Simulation summary

r2SCAN+rVV10 run on SrYbCd2Bi4 (I4mm) finished: mean atomic volume = 29.3 A^3/atom
DFT (r2SCAN) run on monoclinic GeO2 (germania) (Cc) finished: mean atomic volume = 16.1 A^3/atom [experimental value: GeO2 (P42/mnm): volume = 9.22 Å³/atom (diffraction)]
r2SCAN+rVV10 run on triclinic C7H5NO4 (P-1) finished: mean atomic volume = 9.5 A^3/atom [experimental value: volume = 9.92 Å³/atom (20 K, diffraction)]
r2SCAN+U+rVV10 run on triclinic MgV6O5F19 (P1) finished: mean atomic volume = 12.0 A^3/atom
r2SCAN+rVV10 run on monoclinic CsTl2SeF (P2_1/m) finished: mean atomic volume = 31.0 A^3/atom
r2SCAN+U run on orthorhombic Sr2La2Cu3FeO10 (Pbam) finished: mean atomic volume = 12.5 A^3/atom
DFT (r2SCAN) run on trigonal MgAl2Ge2 (P-3m1) finished: mean atomic volume = 19.7 A^3/atom
DFT (r2SCAN) run on hexagonal Pt2Zn3In2 (P6_3/mmc) finished: mean atomic volume = 18.1 A^3/atom
r2SCAN+rVV10 run on monoclinic CeCu3Cl8 (C2/m) finished: mean atomic volume = 22.9 A^3/atom
DFT (r2SCAN) run on monoclinic CdNbO3F (P2_1/m) finished: mean atomic volume = 13.8 A^3/atom
DFT (r2SCAN) run on orthorhombic BaPd2Ga2Al (Cmcm) finished: mean atomic volume = 20.0 A^3/atom
r2SCAN+rVV10 run on monoclinic RbPuSn2F8 (P2/m) finished: mean atomic volume = 17.2 A^3/atom
DFT (r2SCAN) run on rhombohedral WB2 (tungsten diboride) (R-3m) finished: mean atomic volume = 9.1 A^3/atom [experimental value: WB2 (P6/mmm): volume = 8.03 Å³/atom (diffraction)]
r2SCAN+U run on monoclinic MgMnTi(PO4)3 (Cc) finished: mean atomic volume = 12.0 A^3/atom
r2SCAN+rVV10 run on Cs2ScGaSe4 (Fddd) finished: mean atomic volume = 35.1 A^3/atom
r2SCAN+rVV10 run on K2Sb2Se3S (P1) finished: mean atomic volume = 31.4 A^3/atom